DFT results

| crystal | symmetry | theory | result | lab value |
|---|---|---|---|---|
| Mg$_2$Pd$_2$Sn | R$\bar{3}$m | r2SCAN | redness minus yellowness (a* − b*) 4 | - |
| Sb$_2$O$_3$ (antimony sesquioxide) | Pnma | HSE06 | net spin moment 0.0 μB/atom | - |
| Li$_2$BiCuCl$_6$ | R3 | HSE06 | calculated band gap 3.6 eV | - |
| CsAuTe | P$\bar{6}$m2 | r2SCAN+rVV10 | cell volume per atom 36 Å³/atom | CsAuTe (Pmma): volume 39.55 Å³/atom (diffraction) |
| YAl2SbSe6 | Pm | r2SCAN+rVV10 | calculated band gap 1.3 eV | - |
| KMn4As3 | R-3m | HSE06 | calculated band gap 0.6 eV | - |
| ordered In$_{0.5}$Al$_{0.5}$PS$_4$ | P222 | rev-vdW-DF2 | ΔH$_f$ -0.4 eV/atom | - |
| Cs$_3$Tl(TeO$_3$)$_2$ | P3 | r2SCAN | D$_{calc}$ 5.18 g/cm³; decomposition energy ΔE$_d$ (compound minus competing phases) 21 meV atom⁻¹; energy of cohesion 3.58 eV/atom | - |